Computed values

compound; space group; case; functional; remark; result; expt.
BaMnS3; P63/mmc; no spin; DFT (PBE); -; average DOS within approximately ±0.2 eV of the Fermi level 1.029 states/eV per atom; -
TbRhSi3; I4mm; +1.5% biaxial strain in the (001) plane, other dimensions held; DFT (PBE); -; "average nearest-neighbor distance 2.513 angstrom; minimum first-shell coordination distance d_min of Si 2.353 angstrom; d_max from Si to its first coordination shell 2.586 angstrom"; -
rhombohedral LaBiAl2O6; No. 155; -; DFT-LDA; doubtful: it includes the strain energy of another functional's geometry; formation energy -2.95 eV/atom; -
HCrO2; I4/m; -; DFT-LDA; -; net spin moment 0.72 Bohr magnetons per atom; -
cubic V2MoRu; No. 225; at a pressure of 6 GPa; SCAN; doubtful; ⟨vF⟩ 3.176 10⁵ m/s; -
Pb10S9Se; C2/m; -; DFT (PBEsol); -; formation energy -0.55 eV/atom; -
AlBP2; P3m1; -; HSE03; -; computed E_gap 0.98 eV; -
HfWAl; P-6m2; on the lattice of TiWAl; WC; -; "density of states at the Fermi level 0.373 states/eV per atom; ⟨vF⟩ 6.799 10⁵ m/s"; -
tetragonal Cd2HgSe3; No. 119; -; SevenNet-0 (machine-learned potential); -; cell volume per atom 30.3 Å^3/atom; -
tetragonal ScAlN2; No. 115; -; DFT (PBEsol); -; K0 169 GPa; -
orthorhombic Nb2WMoSe8; No. 44; -; r2SCAN+rVV10; doubtful: it includes the strain energy of another functional's geometry; formation energy -0.79 eV/atom; -
cubic AlIn3N4; No. 221; cell parameters taken from ScIn3N4; DFT (PBE); -; K0 136 GPa; -
monoclinic SnGeS2; No. 8; biaxially strained by +0.75% in the (001) plane; DFT-LDA; doubtful; minimum first-shell coordination distance d_min of S 2.552 angstrom; -
monoclinic LiCuV3O7; No. 11; -; PBE+U; -; "a 7.576 angstrom; cell length b 3.806 angstrom; unit-cell parameter c 9.380 angstrom; β (conventional cell) 97.70 degrees"; -
α-WB; No. 141; uniaxial [110] strain of -1%; r2SCAN meta-GGA; -; computed E_gap 0.00 eV; unstrained WB (I41/amd): band gap 0 eV (a metal, no gap)
Pt3Se4Te2; -; sheet, +2% biaxial strain in its plane; DFT (PBEsol); -; "average nearest-neighbor distance 2.583 angstrom; vertical height h between the lowest and highest atoms 12.19 angstrom; minimum first-shell coordination distance d_min of Te 2.626 angstrom; d_max from Te to its first coordination shell 2.642 angstrom"; -
SnO; -; ultrathin sheet, εyy = +4%, other strain components zero, y in-plane and ⊥ shortest lattice vector; DFT (PBEsol); -; electron effective mass 0.44 m₀; -
Bi2Te3; -; ultrathin sheet; DFT (PBE); -; VBM depth below vacuum 5.43 eV; -
CoPd; C2/m; +1% biaxial strain in the (100) plane; PET-OMat-S (machine-learned potential); -; "strain energy 2.361 meV atom⁻¹; ⟨σ∥⟩ (tension positive) 2.670 GPa"; -
AuBiH4; Cmmm; -; rev-vdW-DF2; -; average DOS within approximately ±0.2 eV of the Fermi level 0.250 states/eV per atom; -
tetragonal WMoO6; No. 103; biaxially strained by -0.75% in the (001) plane; DFT (PBEsol); doubtful; electron effective mass 0.25 m₀; -
K2TaCl6; Fm-3m; -; AM05; -; average DOS within approximately ±0.2 eV of the Fermi level 0.826 states/eV per atom; -
trigonal Si3Ge2Sn; No. 156; biaxially strained by +2.4% in the (0001) plane; PET-OMat-S (machine-learned potential); -; frequency of the lowest Γ-point optical mode (negative values denote imaginary frequencies) 51.93 1/cm; -
rhombohedral Zr5Al2C3; No. 166; (0001) biaxial strain, ε∥ = +1%, ε⊥ = 0; r2SCAN meta-GGA; -; average DOS within approximately ±0.2 eV of the Fermi level 0.247 states/eV per atom; -
orthorhombic TiW2NbSi4; No. 25; -; rVV10; -; average DOS within approximately ±0.2 eV of the Fermi level 0.462 states/eV per atom; -
orthorhombic Ag3In3Sn2; No. 25; at a pressure of 2 GPa; r2SCAN meta-GGA; -; "d_max from Ag to its first coordination shell 3.295 angstrom; relative volume variation -3.451 %"; -
orthorhombic CsAuSe; No. 63; (001) biaxial strain, ε∥ = +2.25%, ε⊥ = 0; MACE-MPA-0 (machine-learned potential); without LO-TO splitting; highest Γ-point phonon frequency 223 1/cm; -
monoclinic ScGaN2; No. 12; -; DFT (PBE); -; "crystal density 5.511 g cm⁻³; average nearest-neighbor distance 2.155 angstrom; a 10.33 angstrom; cell length b 3.120 angstrom; unit-cell parameter c 5.400 angstrom; β (conventional cell) 98.90 degrees"; -
SnBiSbTe4; -; sheet, +3% uniaxial strain in its plane, at right angles to a shortest lattice vector; HSE06@PBE; -; EA 4.43 eV; -
Sc3GaAl2N6; Cm; on the lattice of Sc3InAl2N6; r2SCAN meta-GGA; -; electron effective mass 0.27 m₀; -
rhombohedral MgZn4O5; No. 166; biaxially strained by -1.5% in the (0001) plane; r2SCAN meta-GGA; -; "strain energy 5.119 meV atom⁻¹; ⟨σ∥⟩ (tension positive) -5.707 GPa"; -
tetragonal ScInN2; No. 123; -; DFT-LDA; -; "reciprocal of the direction-averaged inverse hole effective mass 0.502 m₀; Hill-averaged shear modulus GH 128.9 GPa; Hill-averaged Young's modulus 321.1 GPa; elastic stiffness c11 409.2 GPa; elastic stiffness c12 96.12 GPa"; -